DFT results

* rhombohedral KSc$_3$Cr$_2$O$_8$(OH)$_6$ (space group R$\bar{3}$m): DFT-HSE06 theoretical band gap 4.21 eV
* orthorhombic Sc$_3$CoSi$_2$ (space group Pnma): DFT-HSE06 theoretical band gap 0.00 eV
* tetragonal Y$_4$CuZn$_3$ (space group P4/mmm): DFT-r2SCAN theoretical band gap 0.00 eV
* orthorhombic YAgS$_2$ (space group Pnma): DFT-HSE06 theoretical band gap 1.79 eV
* tetragonal ZnIn$_2$Po$_4$ (space group I$\bar{4}$): r²SCAN+rVV10 theoretical band gap 0.38 eV
* trigonal Yb$_2$O$_2$S (ytterbium oxysulfide) (space group P$\bar{3}$m1): DFT-HSE06 theoretical band gap 3.11 eV
* trigonal LiYMo$_3$O$_8$ (space group P3m1): DFT-HSE06 theoretical band gap 1.54 eV
* tetragonal Cu$_3$AsS$_4$: DFT-HSE06 theoretical band gap 0.73 eV [expt.: band gap 1.2 eV]
* monoclinic RbTl$_2$InBr$_4$ (space group P2/m): DFT-HSE06 theoretical band gap 2.52 eV
* monoclinic Rb$_2$NiIO$_6$ (space group C2/m): DFT-HSE06 theoretical band gap 2.72 eV
* Ag7NbS6 (space group Pc): DFT-HSE06 theoretical band gap 1.76 eV
* Rb2ScGaBr6 (space group R-3): DFT-HSE06 theoretical band gap 3.35 eV
* monoclinic (H$_3$O)Sc(H$_5$O$_2$)F$_5$·2H$_2$O (space group Pc): r²SCAN+rVV10 theoretical band gap 6.64 eV
* Sr2YGaCr2O7 (space group Ima2): DFT-HSE06 theoretical band gap 2.77 eV
* triclinic C$_{12}$H$_{12}$HgI$_2$N$_2$ (space group P$\bar{1}$): r²SCAN+rVV10 theoretical band gap 2.48 eV
* Lu2Ir2O7 (space group Fd-3m): DFT-HSE06 theoretical band gap 0.00 eV